Computed values

hexagonal diamond elemental silicon (11-20), 5.7 Å film, hydrogen-capped by HSE06@PBE → calculated band gap 2.89 eV; vs experiment: bulk Si (4-layer polytype, P63/mmc): band gap 1.2 eV (optical transmission)
Si3Ge (010) in Imm2, 12.9 Å film, hydrogen-capped by HSE06@PBE → calculated band gap 1.19 eV
VNb3 (100) in Pmma, 4.8 Å film by PBE → calculated band gap 0.00 eV
brucite-type H2MnO2, 2D sheet, 3 layers by HSE06 (remark: not the ground state) → calculated band gap 2.04 eV
I-copper tungsten sulfide in I-42m by HSE06 → calculated band gap 2.21 eV; vs experiment: optical gap 2.1 eV (roughly, at an unstated temperature, by diffuse reflectance, on a powder)
Sn2GeSi (11-20) in R3m, 4.3 Å film, hydrogen-capped by HSE06 → calculated band gap 2.48 eV
tetragonal tungsten silicide (110), 20.4 Å film by PBEsol → calculated band gap 0.00 eV; vs experiment: WSi2 (hexagonal, P6222): band gap 0.4 eV (film, from temperature dependence of resistivity, resistivity versus temperature)
zirconium orthogermanate (010) in Cmmm, 13.5 Å film by PBE → calculated band gap 1.26 eV
Ga2TeS, sheet by HSE06@PBE → calculated band gap 2.19 eV
cubic perovskite lead metastannate by HSE06@PBE → calculated band gap 3.22 eV; vs experiment: PbSnO3 (Fd-3m): band gap 2.8 eV (powder, UV-vis diffuse reflectance)
stishovite (silicon(IV) oxide), (110)-oriented surface, 11.9 Å film by PBEsol → calculated band gap 3.84 eV; vs experiment: bulk SiO2 (P42/mnm): optical gap 8.75 eV (single crystal, 290 K, optical absorption threshold)
ZnGeAsP in I212121 by mBJ → calculated band gap 1.55 eV